RuNi [No. 123] by GGA-PBE → lowest zone-center optical phonon frequency (negative if imaginary) 178.1 cm⁻¹
SnGe [No. 186] by GFN1-xTB (tight binding) → relative energy E$_{rel}$ (reference: Imm2 structure) -8.67 meV/atom
Ni$_{7}$Co$_{2}$Fe$_{2}$Mn [No. 115] by GGA-PBEsol → calculated band-gap energy 0.00 eV
NaBS2 [R3m] by GGA-PBE (remark: doubtful) → hole effective mass m$_{h}$* harmonically averaged over directions 0.668 m_e
InBiPBr, sheet, +2% biaxial strain in its plane by MACE-MPA-0 (machine-learned potential) (remark: without LO-TO splitting) → ω$_{max}$(Γ) 211 cm⁻¹
Zn$_{2}$SeTe [No. 156], +3% uniaxial strain along [0001] by GGA-PBE → mean lateral strain ε$_{lat}$ -0.619 %
MoSSe [No. 187], -0.5% uniaxial strain along [0001] by GFN1-xTB (tight binding) (remark: doubtful: it relaxed to a cell whose proportions differ from the given one's by over 8%; without LO-TO splitting) → ω$_{max}$(Γ) 390 cm⁻¹; vs observed: MoSSe (Janus 2H-type monolayer, P3m1): highest zone-centre phonon = 444 cm⁻¹ (monolayer, 10 K, Raman)
zinc-blende aluminum monophosphide [No. 216], +3.6% uniaxial strain along [110], other dimensions held by GW (G0W0@PBE) → calculated lowest direct band-gap energy E$_{dir}$ 3.470 eV; vs observed: unstrained AlP (F-43m): smallest direct gap = 3.6 eV (298 K)
NbTiCN [No. 160] by r²SCAN → average DOS within approximately ±0.2 eV of the Fermi level 0.326 states/eV per atom, Fermi-surface average of v$_{F}$ 6.573 10⁵ m/s
vacancy-ordered double perovskite cesium hexaiodotellurate(IV) by GGA-PBEsol → calculated band-gap energy 1.13 eV; vs observed: band gap = 1.5 eV (powder, 300 K, UV-vis absorption)
TiHfPb$_{2}$O$_{6}$ [No. 99], +1.6% biaxial strain in the (110) plane by MACE-MPA-0 (machine-learned potential) → energy relative to the unstrained structure 3.697 meV/atom, mean in-plane stress (negative in compression) 2.516 GPa
NiCoMnGe [No. 216] by rVV10 → net spin moment 1.20 Bohr magnetons per atom; vs observed: NiCoMnGe (alloy, Fm-3m): saturation moment per atom = 1.025 μB (5 K, magnetisation isotherm to 50 kOe)
AsSbSe2Te, sheet by HSE03 → EA 4.69 eV
Y2TeO6 [R-3] by GGA-PBEsol → calculated lowest direct band-gap energy E$_{dir}$ 2.991 eV
AlGaN$_{2}$ [No. 156], +0.75% biaxial strain in the (0001) plane by GGA-PBE → lowest zone-center optical phonon frequency (negative if imaginary) 184.5 cm⁻¹, one-third of the trace of the high-frequency dielectric tensor 5.197, polarization-averaged long-wavelength refractive index 2.280, refractive index difference n$_{e}$ − n$_{o}$ 0.031; vs observed: Al0.5Ga0.5N (alloy, P63mc): electronic permittivity = 4.4 (film, in the basal plane, infrared ellipsometry)
manganese monotelluride (MnTe) [No. 225] by r²SCAN → density of states at the Fermi energy 0.203 states/eV per atom, Fermi-surface average of v$_{F}$ 3.972 10⁵ m/s, spin polarization P close to the Fermi level 73.19 %, modulus of rigidity (Hill average) 29.93 GPa, Hill-averaged Young's modulus 75.61 GPa, elastic stiffness coefficient c$_{11}$ 94.92 GPa; vs observed: MnTe (F-43m): Young's modulus = 34 GPa (film, nanoindentation on the)
ZnMg$_{5}$O$_{6}$ [No. 8] by DFT-LDA → average electron effective mass 0.32 m_e
Sn$_{2}$SeTe$_{3}$ [No. 156] by GGA-PBE (remark: doubtful: it includes the strain energy of another functional's geometry) → E$_{form}$ -0.06 eV atom⁻¹
TaTiGe$_{4}$ [No. 22] by revPBE → E$_{form}$ -0.25 eV atom⁻¹
Sn$_{2}$InCu [No. 164] by WC → average DOS within approximately ±0.2 eV of the Fermi level 0.366 states/eV per atom, Fermi-surface average of v$_{F}$ 9.101 10⁵ m/s
zirconium triselenide (ZrSe$_{3}$) [No. 11], -1% uniaxial strain along [010] by r2SCAN+D3(BJ) → energy relative to the unstrained structure 0.980 meV/atom, longitudinal stress in uniaxial tension (+) or compression (−) -1.281 GPa
Sn$_{2}$CGe [No. 160], +1.5% biaxial strain in the (0001) plane by DFT-LDA → unit cell dimension a 3.929 Å, unit cell dimension c 19.54 Å, volumetric mass density 6.143 g/cm^3, average nearest-neighbour interatomic distance 2.310 Å, shortest bond length from Ge to its first coordination sphere 2.529 Å, longest Ge–X distance (X = first-shell neighbor) 2.613 Å
NbIrAl2 [I-4m2] by GGA-PBEsol → volumetric mass density 9.313 g/cm^3, average nearest-neighbour interatomic distance 2.720 Å, unit cell dimension a 3.846 Å, unit cell dimension c 8.173 Å, average distance from the Ir site to its 12 nearest neighbors 2.777 Å
Ni$_{2}$HfSrSb$_{2}$ [No. 160], -2% uniaxial strain along [1-100] by GGA-PBEsol → mean lateral strain ε$_{lat}$ 0.774 %